HSE03 predicts that LuTlSe2 (space group #166) (cell parameters taken from ScTlSe2) has a theoretical Eg of 1.01 eV.

In the lab, HfN (Fm-3m) shows a formation enthalpy of -373.6 kJ/mol (298 K, Kubaschewski thermochemical tables). PET-OMAD-S (machine-learned potential) gives HfN (space group P63/mmc) (started as NiAs type) an E_f of -1.58 eV/atom.

PET-MAD-S 1.6 (machine-learned potential) predicts that ordered Sn0.5Ge0.1Si0.4 (space group #160) (+2% equibiaxial strain in (11-20)) has a ΔE vs. the undeformed cell of 6.960 meV/atom and a mean in-plane normal stress in the tension-positive convention of 2.011 GPa.

SevenNet-l3i5 (machine-learned potential) predicts that YAlPb (space group #63) (remark: doubtful: it relaxed to a cell whose proportions differ from the given one's by over 8%) has a minimum optical phonon frequency ω_min at the Γ point (imaginary modes negative) of 55.95 cm⁻¹.

PBE gives ScAlTa2O8 (space group #44) a directional harmonic mean hole mass ⟨1/mh*⟩⁻¹ of 2.179 m0.

MACE-MPA-0 (machine-learned potential) gives a sheet of H2FeO2 (remark: without LO-TO splitting) a highest Γ-point phonon frequency of 3794 cm⁻¹.

PBEsol gives Zn2BiNbN4 (space group #6) (+1.5% equibiaxial strain in (010)) an out-of-plane strain normal to (010) of -0.836 %.

vdW-DF-cx predicts that NbMo3S6Se2 (space group #6) (remark: doubtful) has an electronic density of states near the Fermi level (within about 0.4 eV) of 0.257 states/eV per atom.